DFT results

TiO2-II in Pbcn, Na substituting for Ti, 1 in 8 / HSE06 hybrid DFT (remark: doubtful) / theoretical largest gap near E_F 1.912 eV [experiment: TiO2 (Pbcn): optical gap 3.18 eV (nanostructure, roughly, taken as an indirect gap, at an unstated temperature, by EELS and diffuse reflectance, on a nanocrystalline powder)]
Hf2Cu2Ga in P4/mbm / r2SCAN meta-GGA / cell parameter a 6.535 angstrom / c 3.839 angstrom